Simulation summary

crystal & symmetry & case & theory & remark & computed band gap [eV] & experiment \\
\hline
tetragonal RbPb$_2$I$_5$ & I4/mcm, no. 140 & at 4 GPa & PBE+D3(BJ) & - & 1.73 & - \\
monoclinic Mg$_4$HfSiO$_8$ & C2/m, no. 12 & - & GGA-PBE & - & 3.30 & - \\
rhombohedral IrCo$_3$Si$_4$ & R3, no. 146 & - & r2SCANh & - & 0.00 & - \\
ε-FeSi & P2$_1$3, no. 198 & at 16 GPa & GW (G0W0 from PBE) & doubtful: the step to a band edge, which was taken from another method's bands, may not hold here & 0.18 & FeSi (P213) at ambient pressure: band gap = 0.04 eV (approximate, correlated semiconductor, low-temperature gap) \\
cubic Na$_4$Br$_3$Cl & Pm-3m, no. 221 & +2% biaxial strain in the (001) plane & DFT-LDA & - & 4.16 & - \\
monoclinic Ge$_2$Si$_5$ & Cm, no. 8 & at 3 GPa & HSE06 hybrid DFT & - & 1.09 & - \\
monoclinic VW$_2$Ge$_3$Si$_3$ & Cm, no. 8 & -4.5% biaxial strain in the (001) plane & GGA-PBE & - & 0.00 & - \\
trigonal Al$_2$PCl & P3m1, no. 156 & on the lattice of Ga2PCl & DFT-LDA & - & 0.00 & - \\
Ba3TiO5 & I4/mcm & - & GGA-PBE & - & 2.86 & - \\
rhombohedral Sc$_4$IrCuAl$_2$ & R-3m, no. 166 & - & GGA-PBEsol & - & 0.00 & - \\
tetragonal NaLiCl$_2$ & P4/mmm, no. 123 & -1.5% biaxial strain in the (001) plane & B3LYP & - & 7.25 & - \\
hexagonal WMoSe$_2$Te$_2$ & P-6m2, no. 187 & -2.25% biaxial strain in the (0001) plane, other dimensions held & HSE06 hybrid DFT & - & 0.80 & - \\
cubic SrTiO$_3$ & - & - & GW (G0W0 from LDA) & - & 3.28 & band gap = 3.2 eV (powder, photoelectrochemical photocurrent spectrum) \\
hexagonal Mg$_2$Ni & - & -1.2% biaxial strain in the (10-10) plane & r2SCAN meta-GGA & - & 0.00 & - \\
orthorhombic W$_2$MoSi$_6$ & C222, no. 21 & +2.4% biaxial strain in the (100) plane & HSE03 & - & 0.23 & - \\
KCuTiN2 & P-4m2 & +1% biaxial strain in the (001) plane & GW (G0W0 from LDA) & - & 1.50 & - \\
trigonal AgAlTe$_2$ & P3m1, no. 156 & - & BLYP & - & 0.00 & AgAlTe2 (I-42d): band gap = 2.27 eV (300 K, room-temperature measurement quoted from Tell et al.) \\
CuSn3 & C2/m & at 6 GPa & GGA-PBE & - & 0.00 & - \\
TiCoIr & Imma & on the lattice of WCoIr & r2SCAN meta-GGA & - & 0.00 & - \\
trigonal Ge$_2$As$_2$Te$_5$ & P-3m1, no. 164 & - & HSE06@PBE & - & 0.51 & - \\
La2ScAl3O9 & P-3m1 & - & r2SCAN+rVV10 & - & 2.46 & - \\
orthorhombic NbZr$_2$CN$_2$ & Immm, no. 71 & on the lattice of HfZr2CN2 & GGA-PBE & - & 0.00 & - \\
MgSnO2 & Pm & - & r2SCAN+D3(BJ) & - & 2.37 & - \\
monoclinic SrC$_2$N$_2$Se$_2$ & C2/c, no. 15 & - & HSE06@PBE & - & 4.44 & - \\